Computed values

Compound, Symmetry, Case, experiment, Functional, Remark, Atomic volume [Å³ per atom]
zinc-blende Si₀.₅Ge₀.₅, -, "(1,1) superlattice", -, Tersoff (force field), -, 21.3
ordered W₀.₅Mo₀.₅SeS, P6̄m2, "(2,2) superlattice", -, rev-vdW-DF2, -, 19.5
Hf₂CN, P4/nmm, "(2,2) superlattice", -, DFT-PBE, -, 12.1
Ru2Cu, P-3m1, -, -, PET-OMat-S (machine-learned potential), -, 13.4
ordered Hf₀.₅Ti₀.₅Ta₀.₅Nb₀.₅N₂, P2/m, "(1,1) superlattice", -, SevenNet-0 (machine-learned potential), -, 10.8
ordered W₀.₅Mo₀.₅Se₂, P6̄m2, -, -, DFT (LDA), -, 19.5
ordered Cd₀.₇₅Hg₀.₂₅S₀.₅Te₀.₅, P3m1, -, -, DFT-PBEsol, -, 29.4
2H-BaMnO₃, P6₃/mmc, -, volume = 13.54 Å³/atom (diffraction), DFT-PBE, not the ground state, 14.1